DFT results

BaSiOSe₂ [P2₁2₁2₁, no. 19] was studied in r2SCAN meta-GGA, where its calculated band gap equals 3.52 eV.

NiCo₃Si₈ [Cmmm, no. 65] (-1.6% biaxial strain in the (001) plane) was studied in DFT-LDA, where its calculated band gap equals 0.00 eV.

Sr4PbO5 [I4] was studied in HSE06 hybrid DFT, where its calculated band gap equals 3.72 eV.

Within PBE0, LiCrTe₂ [P3̄m1, no. 164] (spins up-up-down) is found to have a calculated band gap of 1.14 eV.

Within HSEsol, CsCl-type RuGa (+0.75% biaxial strain in the (001) plane) is found to have a calculated band gap of 0.00 eV.

Within HSE06 hybrid DFT, Mg₃La₃NiPd₂ [P6̄2m, no. 189] (+2% biaxial strain in the (10-10) plane) is found to have a calculated band gap of 0.00 eV.

Within HSE06+D3, C₁₆H₁₀ZnN₄O₂ [P1̄, no. 2] (+1.2% uniaxial strain along [100]) is found to have a calculated band gap of 3.51 eV.

Within rVV10, CClN [Pmmn] is found to have a calculated band gap of 5.46 eV.

Within HSEsol, BaSrZr₂O₆ [Pmm2, no. 25] (on the lattice of BaSrTi2O6) is found to have a calculated band gap of 5.10 eV.

2H-InAgO₂ [P6₃/mmc, no. 194] was studied in mTASK, where its calculated band gap equals 1.34 eV. When InAgO2 (3-layer polytype, R-3m) is measured, the band gap is 2.05 eV (powder, diffuse reflectance).

Na2MnSiSe4 [P-4] was studied in r2SCAN meta-GGA (remark: doubtful: it relaxed to a cell whose proportions differ from the given one's by over 8%), where its calculated band gap equals 2.19 eV.

Within WC, RhCoAl₂ [Fm3̄m, no. 225] is found to have a calculated band gap of 0.00 eV.